[DFT-PBE] FePb2 in P42/mnm: electronic density of states near the Fermi level (within about 0.2 eV) = 1.074 states/eV per atom, spin polarization near EF = -59.29 %, largest atomic spin magnetic moment = 1.651 μB
[DFT (LDA)] trigonal TiSSe in P3̄m1, uniaxial strain ∥ [11̄00]: +2%, transverse dimensions constant: electronic density of states near the Fermi level (within about 0.2 eV) = 0.277 states/eV per atom
[WC] trigonal FePtNi intermetallic in P3m1, -1% isotropic strain within the (0001) plane: electronic density of states near the Fermi level (within about 0.2 eV) = 0.853 states/eV per atom, mean Fermi speed = 4.101 10⁵ m/s, spin polarization near EF = -56.53 %, largest atomic spin magnetic moment = 2.809 μB
[rev-vdW-DF2] trigonal Ti₂ZrS₃Se₃ in P3m1, uniaxially strained by +4.5% along [11̄00] (remark: doubtful): electronic density of states near the Fermi level (within about 0.2 eV) = 0.206 states/eV per atom
[DFT-r2SCAN] Nb2CAs MAX phase in P63/mmc, -1.5% biaxial strain in the (0001) plane: electronic density of states near the Fermi level (within about 0.2 eV) = 0.358 states/eV per atom, energy relative to the unstrained structure = 7.276 meV atom⁻¹, half-trace of the in-plane stress tensor (compression negative) = -4.986 GPa
[DFT (LDA)] niobium tin sulfide NbSnS₄, 2D sheet, uniaxial ΔL/L0 = -0.75% along the in-plane direction orthogonal to a shortest lattice vector: electronic density of states near the Fermi level (within about 0.2 eV) = 0.448 states/eV per atom, energy relative to the unstrained structure = 0.471 meV atom⁻¹, uniaxial stress (tension positive) = -0.546 N/m
[PW91] rhombohedral molybdenum nitride Mo₂N in R3̄m, -2.25% isotropic strain within the (0001) plane: electronic density of states near the Fermi level (within about 0.2 eV) = 0.564 states/eV per atom, mean Fermi speed = 4.069 10⁵ m/s
[WC] hexagonal IrCo₂Ni intermetallic in P6̄m2: electronic density of states near the Fermi level (within about 0.2 eV) = 1.156 states/eV per atom, mean Fermi speed = 2.903 10⁵ m/s, spin polarization near EF = -32.84 %, largest atomic spin magnetic moment = 1.839 μB
[LDA+SOC] orthorhombic Ca₄Bi₂PN in Amm2, in the Sr₄Bi₂PN lattice: electronic density of states near the Fermi level (within about 0.2 eV) = 0.272 states/eV per atom
[DFT-PBEsol] InGaGe in P63/mmc (remark: doubtful): electronic density of states near the Fermi level (within about 0.2 eV) = 0.445 states/eV per atom
[DFT-PBE] orthorhombic iridium platinum silicide IrPtSi₂ in Pmc2₁: electronic density of states near the Fermi level (within about 0.2 eV) = 0.149 states/eV per atom
[DFT-PBEsol] cubic TiCo intermetallic in Pm3̄m (remark: not the ground state): electronic density of states near the Fermi level (within about 0.2 eV) = 1.066 states/eV per atom, mean Fermi speed = 3.224 10⁵ m/s, modulus of rigidity (Hill average) = 52.62 GPa, VRH Young's modulus = 143.6 GPa, c11 = 228.0 GPa, c12 = 150.8 GPa [observed: shear modulus 54 GPa, Young's modulus 143 GPa, C11 203 GPa (rectangular parallelepiped resonance), C12 129 GPa (rectangular parallelepiped resonance)]
[DFT (LDA)] cubic Ce₃Ga intermetallic in Pm3̄m, at a pressure of 0.5 GPa: electronic density of states near the Fermi level (within about 0.2 eV) = 3.007 states/eV per atom, mean Fermi speed = 1.498 10⁵ m/s
[DFT (LDA)] hexagonal MnFe intermetallic in P6̄m2: electronic density of states near the Fermi level (within about 0.2 eV) = 1.121 states/eV per atom, mean Fermi speed = 3.620 10⁵ m/s
[DFT-r2SCAN] Pb7C in Amm2: electronic density of states near the Fermi level (within about 0.2 eV) = 0.384 states/eV per atom
[LAK] trigonal ruthenium nickel germanide RuNi₂Ge₆ in P3̄m1, in the RuNi₂Si₆ lattice: electronic density of states near the Fermi level (within about 0.2 eV) = 0.256 states/eV per atom
[DFT-PBE] hexagonal MnCoGe in P6₃/mmc, +1.6% isotropic strain within the (0001) plane: electronic density of states near the Fermi level (within about 0.2 eV) = 0.753 states/eV per atom, spin polarization near EF = -6.37 %, largest atomic spin magnetic moment = 2.772 μB, energy relative to the unstrained structure = 7.550 meV atom⁻¹, half-trace of the in-plane stress tensor (compression negative) = 6.074 GPa [observed: MnCoGe (hexagonal Ni2In-type, P63/mmc): ordered moment 2.4 μB (for Mn, NMR)]
[WC] tetragonal AgIn₂ intermetallic in I4/mmm, input structure in space group I4/mmm: electronic density of states near the Fermi level (within about 0.2 eV) = 0.435 states/eV per atom, mean Fermi speed = 11.47 10⁵ m/s
[DFT (LDA)] hexagonal CoCu₂Sn intermetallic in P6̄m2 (remark: not the ground state): electronic density of states near the Fermi level (within about 0.2 eV) = 1.051 states/eV per atom, mean Fermi speed = 2.462 10⁵ m/s, spin polarization near EF = -46.89 %, largest atomic spin magnetic moment = 0.977 μB
[DFT (LDA)] MoPtSi in F-43m: electronic density of states near the Fermi level (within about 0.2 eV) = 1.212 states/eV per atom, mean Fermi speed = 2.574 10⁵ m/s, modulus of rigidity (Hill average) = 7.77 GPa, VRH Young's modulus = 23.03 GPa, c11 = 220.7 GPa, c12 = 212.6 GPa
[DFT-PBEsol] TaW5 in Cmmm: electronic density of states near the Fermi level (within about 0.2 eV) = 0.390 states/eV per atom
[DFT (LDA)] hexagonal zirconium nitride ZrN in P6₃/mmc, (112̄0)-plane biaxial strain: -1.5%, cell clamped out of plane: electronic density of states near the Fermi level (within about 0.2 eV) = 0.242 states/eV per atom, energy relative to the unstrained structure = 11.38 meV atom⁻¹, half-trace of the in-plane stress tensor (compression negative) = -10.94 GPa
[WC] NbSSe, 2D sheet: electronic density of states near the Fermi level (within about 0.2 eV) = 0.929 states/eV per atom
[DFT-r2SCAN] tetragonal tantalum tungsten carbide TaWC₂ in P4/mmm: electronic density of states near the Fermi level (within about 0.2 eV) = 0.385 states/eV per atom, mean Fermi speed = 8.690 10⁵ m/s
[DFT (LDA)] cubic titanium silicide TiSi₂ in Fm3̄m: electronic density of states near the Fermi level (within about 0.2 eV) = 1.087 states/eV per atom, mean Fermi speed = 3.326 10⁵ m/s, largest atomic spin magnetic moment = 0.000 μB
[DFT-r2SCAN] orthorhombic platinum nickel silicide PtNiSi₂ in Pmc2₁: electronic density of states near the Fermi level (within about 0.2 eV) = 0.219 states/eV per atom
[DFT-PBEsol] cubic indium sulfide InS in F4̄3m: electronic density of states near the Fermi level (within about 0.2 eV) = 0.581 states/eV per atom, mean Fermi speed = 4.654 10⁵ m/s
[DFT-PBE] orthorhombic TiCoCu₂ intermetallic in Pmmm, uniaxially strained by -0.75% along [100]: electronic density of states near the Fermi level (within about 0.2 eV) = 0.606 states/eV per atom, mean Fermi speed = 3.245 10⁵ m/s, spin polarization near EF = -18.42 %, largest atomic spin magnetic moment = 0.632 μB, energy relative to the unstrained structure = 0.314 meV atom⁻¹, uniaxial stress (tension positive) = -1.180 GPa
[r²SCAN+rVV10] orthorhombic InB₃N₄ in Imm2, at a pressure of 3 GPa: electronic density of states near the Fermi level (within about 0.2 eV) = 0.036 states/eV per atom
[DFT-PBE] Ni3Ag in Fm-3m: electronic density of states near the Fermi level (within about 0.2 eV) = 1.477 states/eV per atom, mean Fermi speed = 1.904 10⁵ m/s, spin polarization near EF = -74.00 %, largest atomic spin magnetic moment = 0.592 μB
[DFT-PBEsol] monoclinic Ag₂As₂S₃Te₃ in Cm: electronic density of states near the Fermi level (within about 0.2 eV) = 0.354 states/eV per atom
[PBE+D3(BJ)] trigonal zinc selenide ZnSe₂ in P3̄m1: electronic density of states near the Fermi level (within about 0.2 eV) = 0.659 states/eV per atom, mean Fermi speed = 6.760 10⁵ m/s, energy relative to the pyrite phase = 218.9 meV atom⁻¹